First-principles data

| Compound | Symmetry | System | expt. | Method | Remark | Result |
|---|---|---|---|---|---|---|
| tetragonal NbZr₂CN₂ | I4mm, #107 | - | - | MACE-MPA-0 (machine-learned potential) | without LO-TO splitting | maximum zone-center phonon frequency (no LO-TO splitting) 518 cm⁻¹ |
| cubic cadmium oxide | Fm3̄m, #225 | +2.4% uniaxial strain along [111] | - | PBE | - | density of states N(E) averaged over approximately EF ± 0.2 eV 0.041 states/eV per atom |
| zinc-blende GaAs | F-43m | at 6 GPa | GaAs (F-43m) at ambient pressure: volume 22.59 Å³/atom (diffraction) | PET-OMat-S (machine-learned potential) | - | average volume per atom 22 Å³ per atom |
| cubic rhenium trioxide | Pm3̄m, #221 | - | volume 13.02 Å³/atom (diffraction) | LDA | - | average volume per atom 13 Å³ per atom |
| diamond cubic tin | - | at 6 GPa | Sn (Fd-3m) at ambient pressure: volume 34.19 Å³/atom (diffraction) | PET-OMat-S (machine-learned potential) | - | average volume per atom 32 Å³ per atom |
| rhombohedral potassium lutetium sulfide | R3̄m, #166 | - | - | r²SCAN | - | conduction-band effective mass 0.52 m_e |
| rocksalt zirconium carbide | - | at 16 GPa | ZrC (Fm-3m) at ambient pressure: bulk modulus 223.1 GPa | PBEsol | - | bulk elastic modulus 299 GPa |
| hexagonal MgSc₃B₈ | P6/mmm, #191 | - | - | PBEsol | - | bulk elastic modulus 188 GPa |
| B3 aluminum phosphide | - | +1% biaxial strain in the (001) plane | - | PBEsol | - | average volume per atom 21 Å³ per atom |
| tetragonal TaW₂ | I4/mmm, #139 | - | - | PBEsol | - | crystallographic density Dx 18.68 g/cm^3; mean nearest-neighbour (NN) spacing 2.744 Å; a 3.186 Å; lattice parameter c 9.608 Å; mean distance between the tantalum site and the 8 closest atoms 2.784 Å |
| monoclinic TaNb₃P₄ | C2, #5 | - | - | PET-OMAD-S (machine-learned potential) | - | average volume per atom 16 Å³ per atom |
| magnesium oxide | - | +2% biaxial strain in the (111) plane | unstrained MgO (Fm-3m): volume 9.35 Å³/atom (300 K, diffraction) | PBEsol | - | average volume per atom 10 Å³ per atom |
| rocksalt sodium bromide | Fm3̄m, #225 | - | longitudinal speed of sound 3.33 km/s (298 K), transverse speed of sound 1.912 km/s (NaCl structure, polycrystal, derived from elastic constants and density, VRH average), Debye temperature 225 K (from elastic constants at 4.2 K) | PBEsol | - | longitudinal sound velocity vl (polycrystalline) 3.392 km s⁻¹; vt (polycrystal) 1.926 km s⁻¹; ΘD (elastic) 214.8 K |
| zinc-blende InP | F-43m | +2.4% uniaxial strain along [110], other dimensions held | - | PET-MAD-S 1.6 (machine-learned potential) | - | strain energy per atom 4.791 meV atom⁻¹; longitudinal stress in uniaxial tension (+) or compression (−) 2.521 GPa |
| cubic IrPd₃ | Pm3̄m, #221 | - | - | PBEsol | - | bulk elastic modulus 249 GPa |
| gold | - | at 12 GPa | Au (Fm-3m) at ambient pressure: longitudinal speed of sound 3.24 km/s (approximate), transverse speed of sound 1220 m/s, Debye temperature 164 K (calorimetric, low temperature) | PET-OMAD-S (machine-learned potential) | - | longitudinal sound velocity vl (polycrystalline) 3.586 km s⁻¹; vt (polycrystal) 1.203 km s⁻¹; ΘD (elastic) 162.0 K |
| NbTiMo2 | Fm-3m | - | - | PET-MAD-S 1.6 (machine-learned potential) | - | lowest optical phonon frequency at Γ (imaginary shown as negative) 151.6 cm⁻¹ |
| rock-salt RbF | Fm-3m | at 1 GPa | RbF (NaCl structure, Fm-3m) at ambient pressure: density 3.844 g/cm³ (298 K, X-ray density, X-ray diffraction); RbF (cF8, Fm-3m) at ambient pressure: a = 5.64 Å | PBEsol | - | a 5.547 Å; crystallographic density Dx 4.066 g/cm^3; mean nearest-neighbour (NN) spacing 2.773 Å; shortest F nearest-neighbour distance 2.773 Å; maximum first-shell bond length around fluorine 2.773 Å; volume strain εV -3.321 % |
| CuAu-ordered GaAlAs₂ | P4̄m2, #115 | - | - | PBE | - | hole effective mass (harmonic mean over directions) 0.160 m_e |
| cubic rubidium | Im3̄m, #229 | at 2 GPa | Rb (Im-3m) at ambient pressure: bulk modulus 2.66 GPa (298 K, isothermal) | PBEsol | - | bulk elastic modulus 9 GPa |
| cubic Hg₄SeS₃ | P4̄3m, #215 | - | - | PBEsol | - | bulk elastic modulus 58 GPa |
| L12 LuAl₃ | - | - | - | PW91 | - | Poisson's ratio νH in the Hill approximation 0.192; longitudinal sound velocity vl (polycrystalline) 5.274 km s⁻¹; vt (polycrystal) 3.258 km s⁻¹; ΘD (elastic) 405.0 K |
| tetragonal LiCd₂P₂ | I4/mmm, #139 | - | - | rev-vdW-DF2 | - | average volume per atom 21 Å³ per atom |
| L10 AuCu | P4/mmm | +1% biaxial strain in the (001) plane | - | RPBE | - | density of states N(E) averaged over approximately EF ± 0.2 eV 0.264 states/eV per atom; ⟨vF⟩ 13.59 10⁵ m/s |